Simulation summary

fcc cobalt, (110) surface plane, 7.5 Å film by GGA-PBEsol (remark: doubtful: it includes the strain energy of another functional's geometry) → surface formation energy 2.86 J m⁻² [lab value: Co (Fm-3m): mean surface energy 2.282 J/m² (high temperature, near melting point)]
Li2AuGe (#216) by r²SCAN → lattice parameter along the a axis 6.171 Å [lab value: a = 6.17 Å (diffraction)]
baddeleyite (zirconia) by PET-OMat-S (machine-learned potential) → V/N 12.0 A^3/atom [lab value: volume 11.74 Å³/atom (diffraction)]
magnesium germanium nitride (#156), (11-20) surface plane, 8.0 Å film by PET-OMat-S (machine-learned potential) → surface formation energy 1.10 J m⁻²
HfZr2TiO8 (#82) by MACE-MPA-0+D3(BJ) (machine-learned potential) (remark: doubtful: the cell is unstable against strain in DFT) → elastic stiffness constant C11 393.2 GPa, elastic stiffness constant C12 161.8 GPa, elastic stiffness constant C13 94.23 GPa, elastic stiffness constant C33 299.9 GPa, elastic stiffness constant C44 2.76 GPa
Sn4As3 (#166) by GGA-PBE → V/N 26.1 A^3/atom [lab value: volume 24.76 Å³/atom (diffraction)]
HfTiSi2 (Pmn21), (100) surface, 3.7 Å film by PET-OMAD-S (machine-learned potential) → surface formation energy 2.12 J m⁻²
NiAl5 (#65), Al_Ni^{0} defect, 36-atom cell, Al-rich by GGA-PBE (remark: doubtful) → E_f 0.06 eV
Hg4Cd4Se4Te3S (#44) by Stillinger-Weber (force field) → V/N 29.6 A^3/atom
Ti, (0001) film, about 14 Å thick, with Nb for the outermost Ti by GGA-PBE → E_vac − EF 4.75 eV
tetragonal molybdenum monoboride, (110) surface plane, 4.4 Å film by GGA-PBEsol → mean nearest-neighbour distance 2.017 Å, distance between the top and bottom atomic planes of the slab 2.680 Å, min. internuclear distance 1.768 Å
AuInTe2 (P3m1) by GGA-PBE → heat of formation -0.20 eV atom⁻¹
Sr2AlTaO6 (C2/m), Si substituting for Al, 1 in 4 by GGA-PBEsol → substitution energy E_sub 2.77 eV
Ga4PAs3 (I-42m), neutral P vacancy, 32-atom cell, from the pure elements by PBE+D3 (remark: doubtful: it includes the strain energy of another functional's geometry) → E_f 3.22 eV
silver copper sulfide (#62), Cd_Cu defect, 1 in 8 by PET-OMat-S (machine-learned potential) → substitution energy E_sub 0.30 eV
RuPtAuCu (#25), (110) surface plane, 4.5 Å film by GGA-PBE → mean density of states in a window of roughly ±0.2 eV centred on EF 1.218 states/eV per atom, spin polarization near the Fermi level 8.08 %, max. atomic spin moment ms 0.306 μ_B
CdCl2-type cobalt chloride by PBE+U → net spin moment 1.00 μB per atom
ferroelectric sodium nitrite, P_O defect, 1 in 16 by SevenNet-0 (machine-learned potential) → substitution energy E_sub 3.34 eV
GeSi9 (#8) by GGA-PBEsol → heat of formation 0.00 eV atom⁻¹
rutile vanadium dioxide (#136), v_V^{0} defect, 24-atom cell by GGA-PBEsol → mean outward relaxation of the nearest neighbours around the defect 0.117 Å, maximum change in position of a host atom 0.298 Å
zinc-blende GaN (F-43m), (110) surface, 6.4 Å film by GGA-PBE → ionisation energy 5.75 eV [lab value: GaN (P63mc): ionisation energy 7.5 eV (p-type; sum of electron affinity and band gap)]
YPbPS (#123), (110) surface plane, 11.6 Å film by GGA-PBE (remark: doubtful) → E_vac − EF 3.26 eV
K4ZnP2 (R-3m), neutral K vacancy (10-fold site), under +1% of biaxial strain in the (0001) plane, 28-atom cell, from the pure elements by GGA-PBE (remark: doubtful: it includes the strain energy of another functional's geometry) → E_f 1.60 eV
Li2NbBiO6 (#148), (11-20) surface plane, 10.4 Å film by GGA-PBE → ionisation energy 7.13 eV
bcc iron (#229), Nb_Fe defect, 1 in 32 by GGA-PBEsol → lattice parameter along the a axis 2.805 Å, average nearest-neighbor distance at the 8-coordinate dopant site 2.484 Å, ΔV/V (per-atom volumes) 2.103 %
molybdenum (#229), Zn_Mo defect, 1 in 32 by GGA-PBEsol → lattice parameter along the a axis 3.124 Å, average nearest-neighbor distance at the 8-coordinate dopant site 2.741 Å, ΔV/V (per-atom volumes) -0.336 %
LuF3 (P-3m1), (10-10) surface, 13.4 Å film by GGA-PBEsol → CBM depth below vacuum 2.10 eV
Al4P2AsSb (Pmm2) by GGA-PBE → mass density 3.222 g cm⁻³, mean nearest-neighbour distance 2.453 Å, lattice parameter along the a axis 4.057 Å, length of lattice vector b 8.123 Å, c-axis length 5.732 Å, mean separation ⟨d⟩ between aluminum and its 4 closest neighbors 2.488 Å
RuWO5 (#51), Ta_W defect, 1 in 4 by r2SCAN+rVV10 (remark: doubtful: it includes the strain energy of another functional's geometry) → substitution energy E_sub -2.61 eV
WC-type TaC (P-6m2), (11-20) surface, 10.6 Å film by r2SCAN+SOC → theoretical electronic band gap 0.00 eV
D023 zirconium trialuminide (#139), Ta_Zr defect, 10% Ta by GGA-PBE → mean density of states in a window of roughly ±0.4 eV centred on EF 0.272 states/eV per atom
Al3GaO6 (#146) by MS2 (remark: doubtful: it includes the strain energy of another functional's geometry) → heat of formation -2.78 eV atom⁻¹